Calculated properties

Calculations on SnGe2Si3N8 (Pm) with r²SCAN0 yield a computed smallest direct gap of 4.968 eV.

Calculations on BaPbHfZrO6 (Pmmm, no. 47) with DFT-LDA yield a computed smallest direct gap of 3.624 eV.

Calculations on ScInAlN3 (P3m1) with GW (G0W0@PBE) yield a computed smallest direct gap of 3.156 eV.

In the lab, MgZnO2 (alloy, P63mc) shows a band gap of 4.5 eV (film). With GW (G0W0@PBEsol), we obtain for MgZnO2 (R-3m, no. 166) (-1.5% (0001) biaxial strain) a computed smallest direct gap of 5.104 eV.

In experiments on unstrained CdS (P63mc), the band gap is 2.45 eV (298 K). Calculations on wurtzite cadmium monosulfide (-2.4% (11-20) biaxial strain) with rSCAN yield a computed smallest direct gap of 1.502 eV.

With GW (G0W0@PBEsol), we obtain for rubidium hexafluoroantimonate (R-3, no. 148) (-2.4% (10-10) biaxial strain) a computed smallest direct gap of 9.502 eV.

With DFT (PBEsol), we obtain for Hg2Zn3S4Se (Imm2, no. 44) ([100]–[010] shear strain: +3%) a computed smallest direct gap of 0.436 eV.

Calculations on an isolated sheet of plumbous iodide with r2SCAN meta-GGA yield a computed smallest direct gap of 3.264 eV.

With DFT (PBEsol), we obtain for Cd3ZnTe2Se2 (Amm2, no. 38) (-3.6% uniaxial deformation along [001], cell otherwise fixed) a computed smallest direct gap of 0.510 eV.

Calculations on YAl3N4 (Cm, no. 8) with DFT-LDA yield a computed smallest direct gap of 3.057 eV.

In experiments on unstrained Se (P3221), the smallest direct gap is 1.95 eV (at an unstated temperature). With DFT-LDA, we obtain for trigonal Se (P3221) (+4.5% shear strain between [1-100] and [0001]) a computed smallest direct gap of 0.182 eV.

Calculations on InAlAsSb (Pm, no. 6) with r2SCAN meta-GGA yield a computed smallest direct gap of 0.517 eV.

With HSE06@PBE, we obtain for Ga2SeS (P6_3mc, no. 186) (biaxially strained by +1.5% in the (0001) plane, cell otherwise fixed) a computed smallest direct gap of 1.673 eV.

Calculations on Hf2ZrTiO8 (Cm, no. 8) (-3% (010) biaxial strain) with RPBE yield a computed smallest direct gap of 3.263 eV.

With DFT (PBE), we obtain for Hf3ZrO8 (P-4m2) (-3% biaxial strain in the (001) plane) a computed smallest direct gap of 4.533 eV.

Calculations on Hg2Zn2S3Se (P3m1) with HSE06@PBE yield a computed smallest direct gap of 1.214 eV.

Calculations on an isolated sheet of indium monobromide with WC yield a computed smallest direct gap of 2.352 eV.

Measurements on unstrained In6Se7 (P21/m) find a smallest direct gap of 0.81 eV (20 K, microthermoreflectance). Calculations on In6Se7 (P2_1/m, no. 11) (uniaxial [010] strain of +0.8%) with r2SCAN meta-GGA yield a computed smallest direct gap of 0.177 eV.

With HSE06 hybrid DFT, we obtain for CaLiBi (P4/nmm, no. 129) a computed smallest direct gap of 1.337 eV.

With HSE06@PBE, we obtain for MoSTe (R3m) a computed smallest direct gap of 2.010 eV.

With PBE0@PBE, we obtain for Rb2PbGeO4 (C2, no. 5) (keeping the Cs2PbGeO4 lattice) a computed smallest direct gap of 4.648 eV.

With PBE0, we obtain for phosphorus(III) bromide (P6_3, no. 173) (biaxially strained by +1% in the (0001) plane, cell otherwise fixed) a computed smallest direct gap of 4.807 eV.

Calculations on Ba3SrO2Br4 (Cm) with DFT-LDA yield a computed smallest direct gap of 3.181 eV.

With HSE06@PBE, we obtain for ZnSnO2 (Imma, no. 74) (external pressure of 4 GPa) a computed smallest direct gap of 2.140 eV.